Formula & Space group & Method & Mean atomic volume [A^3/atom] & experiment \\
\hline
NaH$_{2}$P$_{3}$O$_{6}$F$_{6}$ & P1 & r2SCAN+rVV10 & 13.1 & - \\
MnCo$_{2}$LiO$_{4}$ & P$\bar{1}$ & r2SCAN+U & 9.3 & - \\
RbCrO2 & R-3m & r2SCAN+rVV10 & 12.8 & - \\
Gd$_{2}$CH$_{2}$ & P$\bar{3}$m1 & r2SCAN & 14.6 & - \\
CdCrO$_{7}$S & P2$_{1}$ & r2SCAN & 15.7 & - \\
BPO$_{4}$ & Cc & PBE & 11.2 & BPO4 (P3121): volume = 9.48 Å³/atom (diffraction) \\
ReFe$_{2}$MnO$_{6}$ & R3 & r2SCAN+U & 10.8 & - \\
Cu$_{2}$SrSiS$_{4}$ & I$\bar{4}$2m & r2SCAN+rVV10 & 19.4 & - \\
Li5V3O8 & F222 & r2SCAN & 8.4 & - \\
HgO & P3$_{1}$12 & r2SCAN+D4 & 17.1 & HgO (Imm2): volume = 16.13 Å³/atom (diffraction) \\
HgBr & I4/mmm & r2SCAN+rVV10 & 29.9 & volume = 30.00 Å³/atom (diffraction) \\
CrB-type CoY & Cmcm & PBE & 20.5 & - \\
Al$_{3}$Pt$_{3}$Si$_{4}$ & Im$\bar{3}$m & PBE & 16.0 & - \\
CuEuAs & P6$_{3}$/mmc & r2SCAN+rVV10 & 20.6 & - \\
AlNaP$_{2}$ & I$\bar{4}$m2 & r2SCANh & 19.2 & - \\
CsF3 & R-3m & PBE0 & 20.5 & - \\